{"compound": "isolated neutral Sb–Sb atom pair", "system": "most stable electronic state found, E = 0 for the dissociated atoms", "method": "scalar-relativistic PBE0", "remark": "not checked against measurements", "interatomic potential energy U(r) at r = 2.4 Å [eV]": -2.678}
{"compound": "H_i at the Si3N4/GaN interface for both polarities of GaN", "system": "0.0 Å into the amorphous Si3N4 from interface 2, the N face, (000-1), of GaN against Si3N4, bonded to 1 N at charge +1, bonded to 1 N at charge -1, Fermi level at the VBM of GaN, against H2 molecules", "method": "r2SCAN", "remark": "one site in one model; the defect moves or rebonds away from this site; not checked against measurements", "formation energy of the +1 charge state [eV]": -1.87}
{"compound": "ordered Sc0.125Al0.875N", "space_group": "Cm, No. 8", "system": "Ta_Al defect, chemically ordered alloy, 2a site, 4 N neighbors, mean bond length 1.91 Å", "method": "HSE06", "remark": "a charge may not be stable", "lowest value of q among the stable charge states [e]": -2}
{"compound": "gas-phase reaction PdCp(allyl) + H2 → PdCpH + propene", "method": "ωB97M(2)//PBE0-D3(BJ)", "remark": "not checked against measurements; oxidative addition wasn't searched", "enthalpy of activation at 298 K (one step, relative to separated reactants) [kJ mol⁻¹]": 145.6}
{"compound": "Au_4/Si(100)-p(2×2), clean, asymmetric dimers", "system": "unreacted on the surface", "method": "PBEsol", "remark": "the same calculation in r2SCAN+rVV10 missed its lab check; may include a change of the surface itself; rests on an intact structure that is metastable against reacting with the surface", "energy of the heaped or upright form less the flat-lying form [eV]": 1.02}
{"compound": "a free-standing (101) film of 12 cation layers cut from non-polar orthorhombic (Pbcn) HfO2", "system": "indexed on a 4.9 × 5.7 × 5.2 Å cell, bare", "method": "r2SCAN+rVV10", "remark": "not checked against measurements", "average bond length of 2-fold coordinated surface O [Å]": 2.01, "average Bader charge on surface O atoms bonded to 2 cations [e]": -1.26, "average bond length of 3-fold coordinated surface O [Å]": 2.12, "average Bader charge on surface O atoms bonded to 3 cations [e]": -1.32}
{"compound": "amorphous In-Ga-Zn oxide (In:Ga:Zn = 2:1:1)", "system": "O atom (bonded to 1 In and 2 Zn; 3.70 Å from the defect) at an O vacancy holding one H (charge +1; as H on metal; the missing O was bonded to 3 In and 1 Zn; nearest metals In at 1.9 Å, In at 2.5 Å, Zn at 2.6 Å, In at 2.7 Å and In at 3.3 Å)", "method": "r2SCAN", "remark": "not checked against measurements; a learned potential made the glass; includes a lasting rearrangement of the glass; without the cell's charged background, about 0.2 eV higher per unit of positive charge; with the core hole its sign may differ", "initial-state O 1s core-level shift (CLS) from the mean O binding energy in the defect-free film [eV]": -0.52, "O 1s binding energy shift in the initial-state approximation, relative to the same atom without the defect [eV]": -0.05}
{"compound": "8-cation-layer unsupported (100) slab of anatase TiO2 (space group I41/amd)", "system": "2×1 slab, coverage of 7 HF per 72 Å² on each face", "method": "r2SCAN+rVV10", "remark": "not checked against measurements", "avg. bond length (cation layer no. 1 from the surface, top/bottom avg.) [Å]": 1.919, "avg. bond length (cation layer no. 2 from the surface, top/bottom avg.) [Å]": 1.941, "avg. bond length (cation layer no. 3 from the surface, top/bottom avg.) [Å]": 1.945, "avg. bond length (cation layer no. 4 from the surface, top/bottom avg.) [Å]": 1.945}
{"compound": "δ-YH2", "space_group": "Fm-3m", "method": "r2SCAN", "unit-cell edge length a [Å]": 5.201, "experimental value": "a = 5.2 Å (fcc (beta phase, fluorite type), 300 K, quoted from earlier experiments)"}
{"compound": "silicon atom replacing tellurium in a free-standing 2H-MoTe2 monolayer", "method": "r2SCAN+rVV10", "remark": "a lower bound, as the guest's own compounds aren't counted; not checked against measurements", "formation energy in charge state 0, Mo-rich conditions, with Si in equilibrium with diamond-structure Si [eV]": 1.24, "formation energy in charge state 0, Te-rich conditions, with Si in equilibrium with diamond-structure Si [eV]": 1.58}
{"compound": "BiO⁺ formation from gas-phase BiOF (e⁻ + BiOF → BiO⁺ + F + 2e⁻)", "method": "r2SCAN-D4//ωB97X-D3(BJ)", "remark": "not checked against measurements", "0 K thermochemical limit for the reaction [eV]": 12.25}
{"compound": "a-In–Ga–Zn–O with cation ratio In:Ga:Zn = 3:1:2", "system": "Zn atom (bonded to 4 O; 3.58 Å from the defect) at an O vacancy (charge +2; the missing O was bonded to 1 In and 2 Zn; nearest metals Zn at 2.2 Å, In at 2.6 Å, Zn at 2.9 Å, Zn at 3.2 Å and In at 3.2 Å)", "method": "r2SCAN", "remark": "such values missed their lab check; a learned potential made the glass", "nuclear quadrupole coupling constant C_Q of ⁶⁷Zn [MHz]": 19.9, "electric field gradient asymmetry parameter": 0.86}
{"compound": "gas-phase reaction e + IrOF4 → IrOF3 + F⁺ + 2e", "method": "ωB97M-V//ωB97X-D3(BJ)", "remark": "not checked against measurements", "0 K thermochemical limit for the reaction [eV]": 19.93}
{"compound": "gas-phase ligand exchange Mo(N(CH3)2)4 + Al(CH3)2Cl → Mo(N(CH3)2)3Cl + Al(N(CH3)2)(CH3)2", "method": "ωB97X-D3(BJ)", "Mo-Cl distance (new bond, first product) [Å]": 2.31, "first-product Mayer bond order for the newly created Mo–Cl bond": 0.95, "Mo Hirshfeld charge (first product) [e]": 0.60, "Al–N internuclear separation for the new bond in the second-listed product [Å]": 1.78, "Mayer bond order of the second product's new aluminum–nitrogen bond": 1.14, "Hirshfeld charge at the Al center of the second product [e]": 0.57}
{"compound": "the gas-phase dissociative ionization e⁻ + SiO → Si + O⁺ + 2 e⁻", "method": "CCSD(T)//ωB97X-D3(BJ)", "remark": "not checked against measurements", "0 K thermochemical limit for the reaction [eV]": 21.63}
{"compound": "gaseous dmbd", "system": "name: 2,3-dimethyl-1,3-butadiene", "method": "binary-encounter-Bethe (BEB) theory on Hartree-Fock orbitals with an ωB97M-V threshold", "remark": "not checked against measurements", "10 eV total electron ionisation (EI) cross-section [Å²]": 0.279, "12 eV total electron ionisation (EI) cross-section [Å²]": 0.808, "15 eV total electron ionisation (EI) cross-section [Å²]": 1.92, "20 eV total electron ionisation (EI) cross-section [Å²]": 5.00, "30 eV total electron ionisation (EI) cross-section [Å²]": 9.73, "50 eV total electron ionisation (EI) cross-section [Å²]": 13.7}
{"compound": "clean W(110) surface", "system": "reaction Mo(cht)(CO)3 → C10H7MoO3* + H* (by C-H scission; Mo(cht)(CO)3 = tricarbonyl(cycloheptatriene)molybdenum) at a full inhibitor layer of (dimethylamino)trimethylsilane (bound by SiMe3(NMe2) → SiC5H14N* + ½ H2; 2.0 per nm²), supercell area of 1.48 nm²", "method": "rev-vdW-DF2//r2SCAN+rVV10", "remark": "not checked against measurements; the inhibitors move aside, over an unknown barrier", "transition-state level, with the zero of energy at the separated reactants [eV]": 1.06, "surface reaction barrier starting from the adsorbed state [eV]": 1.60, "change in transition-state energy due to the inhibitor (inhibited − uninhibited, most favorable site on each) [eV]": 6.31, "energy of the adsorbed products relative to the separated reactants [eV]": 0.09}
{"compound": "the gas-phase dissociation PGMEA⁻ (in loosely held pieces) → CH3OCH2CH(O)CH3 + CH3CO⁻", "system": "parent molecule: 1-methoxy-2-propyl acetate", "method": "ωB97M-V//ωB97X-D3(BJ)", "remark": "not checked against measurements; the ion is at best metastable", "energy change on dissociation at 0 K [eV]": 3.65}
{"compound": "InGaZnO4 (IGZO)", "space_group": "P2/m, No. 10", "system": "(F_O–N_O) defect complex, cation-ordered supercell, global-minimum configuration found per charge state", "method": "DD-r2SCAN", "remark": "the pair may not be bound; not checked against measurements", "relaxation volume in charge state +3 with the Fermi level at the valence band maximum [Å³]": 18.1, "relaxation volume in charge state +3 with the Fermi level at the conduction band minimum [Å³]": 29.2}
{"compound": "transition state of the gas-phase ligand exchange SiH2I2 + SiH2Cl2 → SiH2ClI + SiH2ClI", "system": "on the singlet surface", "method": "ωB97X-D3(BJ)", "length of the Si-I bond being cleaved [Å]": 2.51, "bond order (Mayer) of the Si–I bond undergoing cleavage": 0.86, "length of the Si-Cl bond being cleaved [Å]": 2.47, "bond order (Mayer) of the Si–Cl bond undergoing cleavage": 0.53, "incipient Si–Cl bond distance [Å]": 2.49, "Mayer bond order of the developing silicon–chlorine bond": 0.53}
{"compound": "gas-phase reaction Te(SiMe3)2 + HF → Te(SiMe3)F + SiHMe3", "method": "PBE0-D3(BJ)", "remark": "not checked against measurements", "enthalpy change of the reaction at 298 K [kJ mol⁻¹]": 133.8, "reaction entropy change at 298 K, 1 bar [J/(mol K)]": 41}
{"compound": "acid ionization reaction C3H6NO2S⁻(aq) ⇌ H⁺(aq) + C3H5NO2S²⁻(aq)", "system": "ligand, in any protonation state: L-cysteinate", "method": "PBE0-D3(BJ)/SMD//B3LYP-D4 with 12 explicit outer waters", "remark": "the method's mean absolute error on like measurements is 1.6 log units", "pKa value at 25 °C": 7.8}
{"compound": "adsorbate-free InP(110)", "system": "reaction Al(CH3)3(g) → Al(CH3)2* + CH3* (dissociative adsorption; Al(CH3)2 goes to the P atom and CH3 to the In atom) at two bonded surface atoms (bare In and bare P), simulation cell of area 1.47 nm²", "method": "RPBE//r2SCAN+rVV10", "remark": "r2SCAN+rVV10 missed its lab check on barriers", "E_act (adsorbed reactants → TS) [eV]": 0.19, "energy of the activated complex with the isolated reactants taken as zero [eV]": -0.01, "backward energy barrier [eV]": 0.07}
{"compound": "isolated Cu⁰–In⁰ atom pair", "system": "μ < 0 if In is δ−, lowest-energy electronic solution found", "method": "scalar-relativistic r2SCAN", "dipole moment μ at an interatomic distance of 0.3 Å [D]": 1.13, "dipole moment μ at an interatomic distance of 0.35 Å [D]": 0.33, "dipole moment μ at an interatomic distance of 0.4 Å [D]": 1.62, "dipole moment μ at an interatomic distance of 0.45 Å [D]": 0.46, "dipole moment μ at an interatomic distance of 0.5 Å [D]": -1.16, "dipole moment μ at an interatomic distance of 0.6 Å [D]": -1.41}
{"compound": "gas-phase reaction Ba(NEt2)2 → BaH(NEt2) + EtN=CHMe", "method": "PBE0-D3(BJ)", "remark": "not checked against measurements; the saddle lies below the separated products", "single-step enthalpy barrier at 298 K [kJ mol⁻¹]": 94.9, "entropy change from reactants to transition state at 298 K and 1 bar, one step [J/(mol K)]": -8}
{"compound": "displacement of 2 H2O from [Sn(H2O)5]²⁺(aq) by C3H3N2⁻(aq) to form [Sn(C3H4N2)(OH)(H2O)2]⁺(aq)", "system": "ligand, in any protonation state: pyrazole", "method": "LC-ωPBE-D3(BJ)/SMD//B3LYP-D4 with no outer waters", "remark": "the same calculation in ωB97M-V/SMD missed its lab check; the method's mean absolute error on like measurements is 8.8 log units", "log₁₀ K_bind (25 °C)": 25.8}
{"compound": "O vacancy in amorphous In–Ga–O with a cation ratio In:Ga of 2:1", "system": "averaged over the O sites of 3 In + 1 Ga type", "method": "r2SCAN", "remark": "a learned potential made the glass; not checked against measurements", "relative site energy versus the average O site (q = +2) [eV]": 0.02}
{"compound": "methylated amorphous SiO2 with 2.8 Si-CH3/nm² and 1.4 OH/nm² (model of SiOCH)", "system": "PCl3 adsorbed, supercell area of 1.45 nm²", "method": "transition-state theory on HSE06-D3(BJ)//r2SCAN+rVV10", "remark": "not checked against measurements; one patch of a glass that a learned potential made; the slab may have a lower form", "Arrhenius activation energy Ea,des for desorption of the intact molecule, T = 250 °C [eV]": 0.54, "log10 of the rate constant for non-dissociative desorption in s⁻¹ at 150 °C": 9.6, "log10 of the rate constant for non-dissociative desorption in s⁻¹ at 250 °C": 10.9, "log10 of the rate constant for non-dissociative desorption in s⁻¹ at 350 °C": 11.7, "log10 of the rate constant for non-dissociative desorption in s⁻¹ at 450 °C": 12.3}
{"compound": "individual O atom on an uncovered TiN(100) substrate", "method": "rev-vdW-DF2", "remark": "not checked against measurements", "adsorption energy referenced to the isolated gas-phase atom (negative if bound) [eV]": -6.105}
{"compound": "cubic diamond (carbon)", "system": "(V_C–H_i) defect complex, lowest formation energy configuration for each q", "method": "DD-r2SCAN", "acceptor level (0/−) above Ev [eV]": 2.58, "pressure coefficient of ε(0/-1) − EV [meV/GPa]": -3, "pressure coefficient of the depth of the (0/-1) charge transition level below the conduction band edge [meV/GPa]": 8}
{"compound": "Ga-Zn-O in the amorphous phase (Ga:Zn at. ratio 2:1)", "system": "O atom (neighbours Ga at 1.85 Å (which has 3 O), Ga at 1.87 Å (4 O), Ga at 1.99 Å (5 O); 3.48 Å from the defect) at an O vacancy (charge +1; the missing O was bonded to 2 Ga and 1 Zn; nearest metals Ga at 1.8 Å, Zn at 2.4 Å, Ga at 3.0 Å, Ga at 3.1 Å and Ga at 3.2 Å)", "method": "HSE06 on r2SCAN geometries", "remark": "not checked against measurements; a learned potential made the glass; this form is never the stable one in HSE06", "Fermi contact coupling A_iso of ¹⁷O [MHz]": -56.9, "¹⁷O hyperfine coupling Axx (smallest-magnitude principal value) [MHz]": -47.0, "¹⁷O HFC tensor principal value of intermediate magnitude [MHz]": -47.2, "¹⁷O hyperfine coupling Azz (largest-magnitude principal value) [MHz]": -76.5}
{"compound": "surface dissociation Al(CH2CHCH2)(N(CH3)2)* → Al(CH2CHCH2)* + N(CH3)2* on RhAl(110) with Al/Rh termination", "method": "rev-vdW-DF2", "remark": "this method missed its lab check", "barrier height from the adsorbed reactant to the transition state [eV]": 0.91}